First-principles data

HSE06 predicts that monoclinic Ni4CdSb [No. 12] (remark: doubtful) has a formation energy of 0.00 eV per atom.
HSE06 gives trigonal MgNi3Ag2 [No. 164] (fixed MgPd3Ag2 cell) a calculated bandgap energy of 0.00 eV.
r2SCAN predicts that orthorhombic ReNbB2 [No. 38] has a crystal density of 11.80 g/cc, a mean NN distance of 2.093 Å, a lattice parameter along the a axis of 3.093 Å, a cell parameter along the b axis of 3.200 Å, a lattice parameter c of 8.551 Å and a mean Nb-site bond distance (CN = 6) of 2.356 Å.
r2SCAN+D3(BJ) predicts that orthorhombic Cs2NaInBr3Cl3 [No. 42] has a direction-averaged optical dielectric constant of 2.969 and a direction-averaged n(0) of 1.723.
vdW-DF3-opt1 predicts that MgHgTe2 [P-4m2] (+0.5% biaxial strain in the (001) plane) has a softest optical mode frequency at q = 0 (negative if unstable) of 26.74 cm-1.
LDA predicts that Rh2AgIn3 [P4/mmm] has a volume of 17.0 A^3/atom.
r2SCAN predicts that hexagonal CaCuAl [No. 189] has a calculated bandgap energy of 0.00 eV.
r2SCAN+SOC predicts that tetragonal LaRu2SiAs [No. 107] has a volume of 18.2 A^3/atom.
PBEsol gives NbV3Au2 [P-1] an incompressibility of 189 GPa.
SevenNet-0 (machine-learned potential) predicts that tetragonal TaTiNb4Si4 [No. 83] (biaxial ε∥ = +1%, (001) plane) has a softest optical mode frequency at q = 0 (negative if unstable) of 67.29 cm-1.
PBEsol gives tetragonal AgRbK2OI2 [No. 107] an elastic tensor component C11 of 18.97 GPa, an elastic tensor component C12 of 2.70 GPa, an elastic tensor component C13 of 8.49 GPa, an elastic tensor component C33 of 35.34 GPa and an elastic tensor component C44 of -4.61 GPa.
r2SCAN gives HfAsN [P4/nmm] a softest optical mode frequency at q = 0 (negative if unstable) of -212.8 cm-1.
LDA gives trigonal GeSi11 [No. 156] an electron band mass of 0.27 mₑ.
SevenNet-0 (machine-learned potential) gives orthorhombic LaCu [No. 63] (remark: doubtful: it relaxed to a cell whose proportions differ from the given one's by over 8%) a softest optical mode frequency at q = 0 (negative if unstable) of 51.31 cm-1.
HSE06 gives LaZnSn2 [P4/nmm] a calculated bandgap energy of 0.00 eV.
PBEsol predicts that triclinic TeSe3O [No. 1] (biaxial ε∥ = +1%, (010) plane) (remark: without LO-TO splitting) has a top zone-centre optical mode of 551 cm-1.
TASK predicts that rhombohedral MgGeTe2 [No. 166] has a calculated direct gap Eg,dir of 1.959 eV.
LDA predicts that cubic Ba2IrPtO6 [No. 225] (remark: not the ground state) has a net magnetic moment μ of 0.19 μB/atom.
r2SCAN+rVV10 gives monoclinic GaSc3Se3Te3 [No. 6] a mean Sc-site bond distance (CN = 6) of 2.836 Å.
LDA predicts that rhombohedral HfSnS2 [No. 166] has a formation energy of -1.24 eV per atom.
PET-OMat-S (machine-learned potential) predicts that tetragonal ZrTaRu2 [No. 123] has an elastic tensor component C44 of 59.66 GPa, a Poisson's ratio (Hill) of 0.371, a longitudinal acoustic velocity (polycrystalline average) of 4.800 km/s, a transverse wave speed cT in a polycrystalline solid of 2.175 km/s and an elastic-constant Debye temperature TD of 285.4 K.
PBEsol predicts that tetragonal BeCN2 [No. 119] (under an applied pressure of 10 GPa) has a volume of 8.7 A^3/atom.
PBEsol gives tetragonal BeCuAgGeSe4 [No. 82] a volume of 21.2 A^3/atom.
r2SCAN gives hexagonal Ti2HfC [No. 194] a formation energy of -0.54 eV per atom.
LDA gives rhombohedral Mg3N2 [No. 167] (uniaxial strain ε = -1% along [0001]) a calculated bandgap energy of 1.39 eV. Experiment gives unstrained Mg3N2 (Ia-3) a band gap of 2.8 eV.
HSE06 gives monoclinic Sc6Tl2InS3 [No. 12] a volume of 20.8 A^3/atom.
LDA gives CdPb3S3Se [R3m] a volume of 23.8 A^3/atom.
PBEsol predicts that orthorhombic InGa2AlSb4 [No. 38] (biaxial ε∥ = -2%, (100) plane) (remark: doubtful: the gap is so narrow that the bands may be crossed or inverted) has a calculated bandgap energy of 0.13 eV.
SevenNet-l3i5 (machine-learned potential) predicts that monoclinic Ca4Al3GaO10 [No. 12] has an incompressibility of 122 GPa.
mTASK predicts that rhombohedral BaPbSSe [No. 160] has an electron band mass of 0.34 mₑ.
TM predicts that trigonal TaNb5S6 [No. 162] (biaxial ε∥ = +1%, (0001) plane) has a volume of 15.5 A^3/atom.
HSE06 predicts that orthorhombic Zn7S3Te4 [No. 44] (shear strain of +1.5% between the [001] and [100] directions) (remark: without LO-TO splitting) has a top zone-centre optical mode of 320 cm-1.